First-principles data

We ran TPSS on monoclinic ordered Sn₀.₂Si₀.₈C (Cm) and found that its theoretical E_gap is 0.9 eV.

We ran SCAN on tetragonal Cr₃Al₄ (I4/mmm) (-2.4% biaxial strain in the (001) plane) and found that its magnetic moment per atom is 0.3 μB per atom.

When monoclinic Ru₅NiSi₆ (C2/m) (+1% uniaxial strain along [010]) is calculated with r²SCAN, the density of states within about 0.4 eV of the Fermi energy is 0.412 states/eV per atom, the elastic strain energy is 0.722 meV per atom and the uniaxial stress σ (positive in tension) is 2.060 GPa.

We ran r²SCAN on BaSi2 (P4332) (+0.75% biaxial strain in the (001) plane) (remark: without LO-TO splitting) and found that its maximum zone-center phonon frequency (no LO-TO splitting) is 348 cm⁻¹. As measured, BaSi2 (orthorhombic, Pnma) has a highest zone-centre phonon of 486 cm⁻¹ (film, Raman microscopy).

We ran r²SCAN on tetragonal Ta₇Mo (I4/mmm) and found that its density of states within about 0.2 eV of the Fermi energy is 1.152 states/eV per atom.

We ran PET-OMat-S (machine-learned potential) on tetragonal W₃Ru₂Ni (P4/mmm) and found that its isotropic shear modulus μ (Hill approximation) is 109.8 GPa, its Hill Young's modulus EH is 289.9 GPa, its elastic constant C11 is 472.1 GPa, its elastic constant C12 is 119.3 GPa, its elastic constant C13 is 220.4 GPa and its elastic constant C33 is 359.9 GPa.

When tetragonal YPd₅Al₄ (P4/mmm) (on the lattice of ScPd5Al4) is calculated with rev-vdW-DF2, the theoretical E_gap is 0.0 eV.

When monoclinic Au₂HgSiS₃Se (Cm) is calculated with GGA-PBEsol (remark: doubtful: the gap is so narrow that the bands may be inverted), the CBM effective mass is 0.29 m₀.

When WTiMo2O8 (Cm) is calculated with PET-OMat-S (machine-learned potential), the isotropic shear modulus μ (Hill approximation) is 49.54 GPa, the Hill Young's modulus EH is 134.0 GPa, the Poisson's ratio (Hill) is 0.352, the longitudinal wave velocity of the polycrystalline aggregate is 6.277 km s⁻¹, the aggregate shear-wave velocity VS is 2.996 km s⁻¹ and the θD^el is 417.9 K.

We ran WC on Ti3VAl2N2 (P3m1) and found that its density of states within about 0.4 eV of the Fermi energy is 0.502 states/eV per atom.

We ran GGA-PBEsol on hexagonal Ti₃Co₃Ge₂Si (P6̄2m) (-1% uniaxial strain along [11-20]) and found that its density of states within about 0.2 eV of the Fermi energy is 0.813 states/eV per atom, its max. atomic spin moment ms is 0.002 μB, its elastic strain energy is 0.915 meV per atom and its uniaxial stress σ (positive in tension) is -2.266 GPa.

We ran HSE on Ir8Li3ZnGe4 (I4/mmm) and found that its enthalpy of formation is -0.4 eV per atom.